Calculated properties

Compound	Space group	Case	Method	Result	observed
SnPd4Te5Se5	P3m1	-	rev-vdW-DF2	theoretical E$_{gap}$ 0.00 eV	-
RuNi	Cmmm	-	PBE	density of electronic states g(E) within roughly 0.2 eV on either side of the Fermi level 1.841 states/eV per atom; mean carrier speed at the Fermi energy 2.773 10⁵ m/s; near-E$_{F}$ spin polarization -8.42 %; highest spin magnetic moment among all atomic sites 0.088 μ_B	-
MoTi	Cmmm	-	r2SCAN	density of electronic states g(E) within roughly 0.2 eV on either side of the Fermi level 1.023 states/eV per atom	-
TlAu$_{2}$Y	Fm$\bar{3}$m	pressurized to 0.5 GPa	r2SCAN	density of electronic states g(E) within roughly 0.2 eV on either side of the Fermi level 0.421 states/eV per atom; mean carrier speed at the Fermi energy 8.942 10⁵ m/s	-
TiRuSrBaO$_{6}$	F$\bar{4}$3m	-	HSEsol	highest spin magnetic moment among all atomic sites 1.179 μ_B	-
YSc3InN5	R3m	-	PET-MAD-S 1.6 (machine-learned potential)	V/N 12.2 Å^3/atom	-
CdAgMg$_{2}$	Fm$\bar{3}$m	+2% uniaxial deformation along [111]	r2SCAN	density of electronic states g(E) within roughly 0.2 eV on either side of the Fermi level 0.256 states/eV per atom; mean carrier speed at the Fermi energy 13.23 10⁵ m/s	-
Mo$_{3}$Si$_{5}$C$_{8}$	P3m1	under biaxial strain of +2% in the (10$\bar{1}$0) plane, other dimensions fixed	PW91	theoretical E$_{gap}$ 0.00 eV	-
Zr$_{2}$NbSiO$_{8}$	I$\bar{4}$	-	PBEsol	V/N 10.5 Å^3/atom	-
CoNi3B2	C2	-3.6% biaxial strain in the (100) plane, other dimensions held	PBE	mean nearest-neighbour (NN) spacing 2.049 Å; shortest B–neighbor distance in the first coordination shell 2.033 Å; longest center-to-vertex distance in the B coordination polyhedron 2.118 Å	-
rhombohedral Sb	R-3m	-	PW91	V/N 32.1 Å^3/atom	volume = 29.96 Å³/atom (4 K, diffraction)
quartz-type GeO$_{2}$	-	-	PBE	elastic stiffness constant C$_{33}$ 100.3 GPa; elastic stiffness constant C$_{44}$ 32.19 GPa; Poisson's ratio (Hill) 0.243; longitudinal acoustic velocity (polycrystalline average) 4.257 km s⁻¹; speed of sound (shear waves, polycrystal) 2.480 km s⁻¹; Debye temperature (elastic) 338.5 K	C33 = 118 GPa (single crystal, Brillouin scattering), C44 = 37 GPa (single crystal, Brillouin scattering), longitudinal speed of sound = 4.1 km/s (α-quartz, polycrystal), transverse speed of sound = 2.55 km/s (α-quartz, polycrystal); GeO2 (amorphous): Poisson's ratio = 0.192; GeO2 (tetragonal, P42/mnm): Debye temperature = 870 K
NiCoFe$_{2}$	P$\bar{6}$m2	biaxial ε$_{∥}$ = +2%, (11$\bar{2}$0) plane	PBEsol	V/N 10.8 Å^3/atom	-
CTi2O6	C222	-	PBE	ρ 2.438 g/cm³; mean nearest-neighbour (NN) spacing 1.579 Å; a-axis length 5.482 Å; lattice constant b 8.752 Å; c lattice constant 5.784 Å; average C-site bond length (4 nearest neighbors) 1.388 Å	-
cubic Laves phase Co$_{2}$Nb	-	biaxial ε$_{∥}$ = +2%, (001) plane	PBE	V/N 12.9 Å^3/atom	unstrained Co2Nb (Fd-3m): volume = 12.95 Å³/atom (diffraction)
W2MoO9	P-3m1	+1.6% uniaxial strain along [0001], other dimensions held	PBE	theoretical E$_{gap}$ 0.24 eV	-